{"formula": "HfSnS4", "sg": "C2/m", "xc": "r2SCAN+D3(BJ)", "lattice parameter a [Å]": 12.11, "b-axis length [Å]": 3.636, "c-axis length [Å]": 6.378, "ρ_calc [g/cm³]": 5.097, "⟨d_NN⟩ [Å]": 2.544, "mean interatomic distance between sulfur and its 3 nearest neighbouring atoms [Å]": 2.562}
{"formula": "Na2Rb2SeTe", "sg": "P4mm, No. 99", "xc": "r²SCAN", "lattice parameter a [Å]": 5.025, "c-axis length [Å]": 8.139, "ρ_calc [g/cm³]": 3.421, "⟨d_NN⟩ [Å]": 3.204, "mean interatomic distance between rubidium and its 9 nearest neighbouring atoms [Å]": 3.739}
{"formula": "Cl4CsK2Tl", "sg": "P2/m, No. 10", "case": "+0.8% biaxial strain in the (001) plane", "xc": "r²SCAN", "lattice parameter a [Å]": 7.987, "b-axis length [Å]": 4.609, "c-axis length [Å]": 7.986, "ρ_calc [g/cm³]": 3.337, "⟨d_NN⟩ [Å]": 3.195, "smallest first-neighbour distance of thallium [Å]": 3.293}
{"formula": "Au2LaMgZn2", "sg": "P-3m1, No. 164", "xc": "r²SCAN", "lattice parameter a [Å]": 4.486, "c-axis length [Å]": 7.053, "ρ_calc [g/cm³]": 9.295, "⟨d_NN⟩ [Å]": 2.765}
{"formula": "NbOCl2Br", "sg": "C2/m", "xc": "r2SCAN+D3(BJ)", "lattice parameter a [Å]": 13.10, "b-axis length [Å]": 3.799, "c-axis length [Å]": 11.30, "ρ_calc [g/cm³]": 3.585, "⟨d_NN⟩ [Å]": 2.218, "β (conventional cell) [deg]": 121.2}
{"formula": "Cd2MgSeTe2", "sg": "C2, No. 5", "xc": "GGA-PBEsol", "lattice parameter a [Å]": 7.505, "b-axis length [Å]": 4.452, "c-axis length [Å]": 10.11, "ρ_calc [g/cm³]": 5.734, "⟨d_NN⟩ [Å]": 2.737, "mean interatomic distance between selenium and its 4 nearest neighbouring atoms [Å]": 2.687}
{"formula": "Zr3SeTe5", "sg": "P3m1", "case": "-0.8% biaxial strain in the (0001) plane", "xc": "r2SCAN+D3(BJ)", "lattice parameter a [Å]": 3.918, "c-axis length [Å]": 20.04, "ρ_calc [g/cm³]": 6.175, "⟨d_NN⟩ [Å]": 2.848, "smallest first-neighbour distance of zirconium [Å]": 2.691, "longest center-to-vertex distance in the Zr coordination polyhedron [Å]": 2.914}
{"formula": "B1 rubidium iodide", "xc": "r²SCAN", "lattice parameter a [Å]": 7.404, "ρ_calc [g/cm³]": 3.475, "⟨d_NN⟩ [Å]": 3.702, "closest interatomic contact involving rubidium [Å]": 3.702, "experimental value": "a = 7.34 Å (298 K), density 3.56 g/cm³ (rock-salt)"}
{"formula": "Ge2SiSn", "sg": "P3m1, No. 156", "xc": "r²SCAN", "lattice parameter a [Å]": 4.108, "c-axis length [Å]": 6.818, "ρ_calc [g/cm³]": 4.866, "⟨d_NN⟩ [Å]": 2.499, "smallest first-neighbour distance of silicon [Å]": 2.485, "longest center-to-vertex distance in the Si coordination polyhedron [Å]": 2.609}
{"formula": "AcCuTeO6", "sg": "P312", "xc": "HSE", "lattice parameter a [Å]": 5.157, "c-axis length [Å]": 5.394, "ρ_calc [g/cm³]": 6.873, "⟨d_NN⟩ [Å]": 1.992}
{"formula": "Ca2NiP", "sg": "Amm2", "xc": "r²SCAN", "lattice parameter a [Å]": 4.102, "b-axis length [Å]": 4.315, "c-axis length [Å]": 9.783, "ρ_calc [g/cm³]": 3.257, "⟨d_NN⟩ [Å]": 2.536}
{"formula": "Nb3W", "sg": "Pm-3n, No. 223", "xc": "r²SCAN", "lattice parameter a [Å]": 5.218, "ρ_calc [g/cm³]": 10.81, "⟨d_NN⟩ [Å]": 2.686, "mean interatomic distance between niobium and its 14 nearest neighbouring atoms [Å]": 3.032}
{"formula": "NaLi2Zr3Rh3Sn3", "sg": "Imm2", "case": "at 9 GPa", "xc": "HSE", "lattice parameter a [Å]": 4.486, "b-axis length [Å]": 13.46, "c-axis length [Å]": 6.354, "ρ_calc [g/cm³]": 8.446, "⟨d_NN⟩ [Å]": 2.720, "smallest first-neighbour distance of sodium [Å]": 2.763}
{"formula": "diniobium carbide", "sg": "P-3m1, No. 164", "xc": "r²SCAN", "lattice parameter a [Å]": 3.134, "c-axis length [Å]": 4.983, "ρ_calc [g/cm³]": 7.753, "⟨d_NN⟩ [Å]": 2.197, "mean interatomic distance between niobium and its 3 nearest neighbouring atoms [Å]": 2.197, "experimental value": "a = 3.122, c = 4.964 Å (Mo2C type), density 7.85 g/cm³ (Mo2C type, x-ray)"}
{"formula": "Ge2InO7Y", "sg": "C2, No. 5", "xc": "r²SCAN", "lattice parameter a [Å]": 6.878, "b-axis length [Å]": 8.931, "c-axis length [Å]": 4.900, "ρ_calc [g/cm³]": 5.187, "⟨d_NN⟩ [Å]": 1.828, "β (conventional cell) [deg]": 101.4}
{"formula": "MnP-type nickel germanide", "xc": "r²SCAN", "lattice parameter a [Å]": 5.284, "b-axis length [Å]": 3.464, "c-axis length [Å]": 5.811, "ρ_calc [g/cm³]": 8.201, "⟨d_NN⟩ [Å]": 2.324, "smallest first-neighbour distance of nickel [Å]": 2.324, "experimental value": "a = 5.4, b = 3.45, c = 5.85 Å (powder, X-ray diffraction, on the paper's own axes)"}
{"formula": "post-perovskite calcium stannate", "case": "+1% uniaxial strain along [100]", "xc": "r²SCAN", "lattice parameter a [Å]": 3.155, "b-axis length [Å]": 10.32, "c-axis length [Å]": 7.529, "ρ_calc [g/cm³]": 5.600, "⟨d_NN⟩ [Å]": 2.127, "smallest first-neighbour distance of tin [Å]": 2.048, "experimental value": "unstrained CaSnO3 (perovskite type, Pnma): density 5.572 g/cm³ (X-ray cell volume)"}
{"formula": "PdPt2Sc2Zr", "sg": "C2/c, No. 15", "xc": "r²SCAN", "lattice parameter a [Å]": 5.535, "b-axis length [Å]": 15.11, "c-axis length [Å]": 5.537, "ρ_calc [g/cm³]": 10.01, "⟨d_NN⟩ [Å]": 2.740, "β (conventional cell) [deg]": 103.7}
{"formula": "Pb4SnS4Se", "sg": "R-3m", "case": "-2% biaxial strain in the (0001) plane", "xc": "r²SCAN", "lattice parameter a [Å]": 4.146, "c-axis length [Å]": 52.88, "ρ_calc [g/cm³]": 7.307, "⟨d_NN⟩ [Å]": 2.958, "smallest first-neighbour distance of selenium [Å]": 3.046, "longest center-to-vertex distance in the Se coordination polyhedron [Å]": 3.046}
{"formula": "Cu2LaMg", "sg": "P6_3/mmc, No. 194", "xc": "GGA-PBEsol", "lattice parameter a [Å]": 4.598, "c-axis length [Å]": 8.718, "ρ_calc [g/cm³]": 6.041, "⟨d_NN⟩ [Å]": 2.782, "experimental value": "a = 4.67, c = 8.873 Å (ZrPt2Al type)"}
{"formula": "Ge5S2SnTe4", "sg": "Cm, No. 8", "xc": "r²SCAN", "lattice parameter a [Å]": 18.91, "b-axis length [Å]": 4.102, "c-axis length [Å]": 8.738, "ρ_calc [g/cm³]": 5.458, "⟨d_NN⟩ [Å]": 2.689, "β (conventional cell) [deg]": 108.5}
{"formula": "LiNbO3-type zinc metastannate", "case": "+1.5% uniaxial strain along [0001]", "xc": "r²SCAN", "lattice parameter a [Å]": 5.249, "c-axis length [Å]": 14.23, "ρ_calc [g/cm³]": 6.808, "⟨d_NN⟩ [Å]": 2.004, "smallest first-neighbour distance of tin [Å]": 2.047, "longest center-to-vertex distance in the Sn coordination polyhedron [Å]": 2.104, "experimental value": "unstrained ZnSnO3 (R3c): a = 5.262, c = 14.003 Å (powder)"}
{"formula": "CaSnTe2", "sg": "P4/mmm, No. 123", "xc": "r²SCAN", "lattice parameter a [Å]": 4.520, "c-axis length [Å]": 6.383, "ρ_calc [g/cm³]": 5.272, "⟨d_NN⟩ [Å]": 3.191}
{"formula": "B2FeNi2Pt", "sg": "Fmm2, No. 42", "xc": "r²SCAN", "lattice parameter a [Å]": 4.417, "b-axis length [Å]": 7.300, "c-axis length [Å]": 7.259, "ρ_calc [g/cm³]": 11.07, "⟨d_NN⟩ [Å]": 2.175, "mean interatomic distance between platinum and its 15 nearest neighbouring atoms [Å]": 2.564}